First-principles data

Calculations on SnGe₂Si₃N₈ in Pm (under biaxial strain of +1.2% in the (010) plane) with GGA-PBE yield a unit-cell parameter a of 7.955 angstrom, a b-axis lattice constant of 3.057 angstrom, a unit cell dimension c of 8.092 angstrom, a density ρ of 4.397 g/cm³, an average nearest-neighbor distance of 1.802 angstrom and a distance from tin to the closest atom in its first coordination shell of 1.982 angstrom. In the lab, ZnS (P63mc) shows a volume of 19.81 Å³/atom (4-layer polytype, diffraction). With DFT-LDA, we obtain for 4H-ZnS in P63mc a V/N of 19 Å^3/atom. Experiment gives unstrained In2S3 (β, I41/amd) a smallest direct gap of 2.0 eV (300 K, optical). With GLLB-SC, we obtain for corundum-type In₂S₃ ((11-20) in-plane biaxial strain of +3%, no out-of-plane cell relaxation) a calculated direct band gap of 1.293 eV. With PET-MAD-S 1.6 (machine-learned potential), we obtain for ZrP₂S₆ in Fdd2 (under biaxial strain of -1.2% in the (100) plane) an elastic strain energy of 0.966 meV/atom and a mean in-plane normal stress in the tension-positive convention of -0.464 GPa. Calculations on Rb2SiF6 in Fm-3m (on the lattice of K2SiF6) with PBEsol+D3 (remark: doubtful) yield a directionally averaged hole effective mass (harmonic mean) of 5.774 m_0. With GGA-PBE, we obtain for GaAl₃O₆ in R3 ((0001) in-plane biaxial strain of +2.4%, no out-of-plane cell relaxation) an average nearest-neighbor distance of 1.921 angstrom, a distance from aluminum to the closest atom in its first coordination shell of 1.913 angstrom and a distance from Al to its farthest first-shell neighbor of 2.035 angstrom. With r²SCAN, we obtain for NaLiGa₂Se₄ in C222₁ a calculated bandgap of 2.4 eV. Calculations on LaLuAl2O6 in I-42m with HSE06@PBE yield a calculated direct band gap of 5.643 eV. With DFT-LDA, we obtain for SrNi₂As₂ in I4/mmm a N(E) within ~0.2 eV of EF of 0.538 states/eV per atom. Calculations on InGaN₂ in P-4m2 (under biaxial strain of -2% in the (001) plane) with SevenNet-0 (machine-learned potential) (remark: without LO-TO splitting) yield a highest Γ-point phonon frequency of 607 cm^-1. With DFT-LDA, we obtain for MgCdZnO₃ in Cm (12 GPa) a me* of 0.18 m_0. Calculations on GeSiC2 in P63mc with GGA-PBE yield a density ρ of 4.534 g/cm³, an average nearest-neighbor distance of 1.919 angstrom, a unit-cell parameter a of 3.182 angstrom, a unit cell dimension c of 10.42 angstrom and an avg. NN distance at the Ge site (4 neighbors) of 1.980 angstrom. With rev-vdW-DF2, we obtain for MnNiCl₂I₂ in Cm (under uniaxial strain of +0.8% in the [001] direction) a largest local spin magnetic moment μ_spin of 4.352 μB, an elastic strain energy of 0.170 meV/atom and a uniaxial stress (tension positive) of 0.344 GPa. Calculations on Pb₂Sc₂Se₅ in P3m1 (P3m1 ordering, 29% unlike pairs) with PET-OMAD-S (machine-learned potential) (remark: doubtful: it includes the strain energy of another functional's geometry) yield an E_form of -1.1 eV atom⁻¹. Calculations on CrAsCl in P3m1 with DFT-LDA (remark: not the ground state) yield a V/N of 18 Å^3/atom. Calculations on HfZr2N3 in P21/m (+1% uniaxial strain along [100]) with GGA-PBE yield a V/N of 12 Å^3/atom. Experiment gives AgCl (Fm-3m) a volume of 21.33 Å³/atom (diffraction). With GGA-PBEsol, we obtain for rock-salt AgCl in Fm-3m a V/N of 20 Å^3/atom. Calculations on AgCuSn in I4/mmm (under uniaxial strain of +2.4% in the [110] direction) with PET-OMAD-S (machine-learned potential) yield a V/N of 18 Å^3/atom. Calculations on Cd3HgZn2S6 in P3m1 with GGA-PBE yield a directionally averaged hole effective mass (harmonic mean) of 0.362 m_0. Calculations on CaAl2HfO6 in P4/mmm with r2SCAN+rVV10 (remark: without LO-TO splitting) yield a highest Γ-point phonon frequency of 858 cm^-1. Calculations on K₂RuMoO₆ in P4/mmm with PET-OMat-S (machine-learned potential) (remark: without LO-TO splitting) yield a highest Γ-point phonon frequency of 682 cm^-1. With PBE+U, we obtain for GePbO₂ in P4mm (3 GPa) a V/N of 16 Å^3/atom. With GGA-PBEsol, we obtain for Sr2TiBiO6 in Fm-3m a V/N of 14 Å^3/atom. With DFT-LDA, we obtain for Mo₄IrPt₃ in Pmm2 a V/N of 14 Å^3/atom.